Calculated properties

Q: What does optB88-vdW give for a (111) slab of La-Mg compound La₃Mg [Pm3̄m, no. 221] (8.7 Å film)?
A: The near-Fermi-level density of states (DOS, window half-width ≈ 0.2 eV) is 1.264 states/eV per atom.

Task: estimate the PBE+D3 result for a (001) slab of Li-Ag compound LiAg₂ [P2/m, no. 10] (20.2 Å film).
Answer: near-Fermi-level density of states (DOS, window half-width ≈ 0.2 eV) 0.304 states/eV per atom

Q: What does vdW-DF-C09 give for a (101̄0) slab of delta-Ni₂Al₃ [P3̄m1, no. 164] (10.5 Å film)?
A: The near-Fermi-level density of states (DOS, window half-width ≈ 0.2 eV) is 0.420 states/eV per atom.

Task: estimate the PBEsol result for the (100) surface of Fe2GaN [P21] (12.2 Å film).
Answer: near-Fermi-level density of states (DOS, window half-width ≈ 0.2 eV) 0.738 states/eV per atom, spin polarization around the Fermi energy -43.55 % and maximum atom-resolved spin moment 2.153 μ_B

Q: What does PBEsol give for Ga₂NP [P3m1, no. 156]?
A: The near-Fermi-level density of states (DOS, window half-width ≈ 0.2 eV) is 0.085 states/eV per atom.

Task: estimate the r2SCAN result for a (001)-oriented film of Pt-Ni compound PtNi₂ (about 12 Å thick ({110} on the underlying cubic axes), with Ru for the outermost Ni).
Answer: near-Fermi-level density of states (DOS, window half-width ≈ 0.2 eV) 1.106 states/eV per atom, spin polarization around the Fermi energy -21.40 % and maximum atom-resolved spin moment 1.325 μ_B

Q: What does r2SCAN+rVV10 give for the (010) surface of TaVH [Fdd2] (4.5 Å film)?
A: The near-Fermi-level density of states (DOS, window half-width ≈ 0.2 eV) is 0.745 states/eV per atom.

Task: estimate the PBEsol result for a 2D sheet of hafnium niobium sulfide HfNbS₄ [P2/m, no. 10] (2 layers) (remark: doubtful).
Answer: near-Fermi-level density of states (DOS, window half-width ≈ 0.2 eV) 0.406 states/eV per atom

Task: estimate the vdW-DF-cx result for the (010) surface of W3MoSi8 [Immm] (7.9 Å film).
Answer: near-Fermi-level density of states (DOS, window half-width ≈ 0.2 eV) 0.616 states/eV per atom

Task: estimate the LDA result for the Ta-V-W compound TaV₂W₃ [Cmmm, no. 65].
Answer: near-Fermi-level density of states (DOS, window half-width ≈ 0.2 eV) 0.763 states/eV per atom, GH 98.47 GPa and Hill-averaged Young's modulus 263.8 GPa

Q: What does LDA give for a (100) slab of ordered MnSi₀.₅Ge₀.₅ [P2₁, no. 4] (4.6 Å film)?
A: The near-Fermi-level density of states (DOS, window half-width ≈ 0.2 eV) is 0.751 states/eV per atom, the spin polarization around the Fermi energy is -8.05 % and the maximum atom-resolved spin moment is 2.619 μ_B.

Q: What does WC give for a (0001) slab of Li-Ga compound Li₃Ga₂ [R3̄m, no. 166] (18.4 Å film)?
A: The near-Fermi-level density of states (DOS, window half-width ≈ 0.2 eV) is 0.359 states/eV per atom.

Q: What does PBEsol+D3 give for a (0001) slab of Cu-Sn compound Cu₃Sn [P6₃/mmc, no. 194] (8.6 Å film)?
A: The near-Fermi-level density of states (DOS, window half-width ≈ 0.2 eV) is 0.285 states/eV per atom.

Task: estimate the PBEsol result for L12 Fe₃Ge.
Answer: near-Fermi-level density of states (DOS, window half-width ≈ 0.2 eV) 0.773 states/eV per atom, average band velocity magnitude at EF 2.488 10⁵ m/s, spin polarization around the Fermi energy -58.76 % and maximum atom-resolved spin moment 2.157 μ_B
When it is measured, the ordered moment is 2.2 μB (for Fe, by magnetisation measurements).

Task: estimate the LDA result for a sheet of HfTiS2Se2 [Pm] (1 layer) (remark: doubtful).
Answer: near-Fermi-level density of states (DOS, window half-width ≈ 0.2 eV) 0.134 states/eV per atom

Q: What does PBE give for TiAl3-type TaGa₃?
A: The near-Fermi-level density of states (DOS, window half-width ≈ 0.2 eV) is 0.223 states/eV per atom and the average band velocity magnitude at EF is 4.433 10⁵ m/s.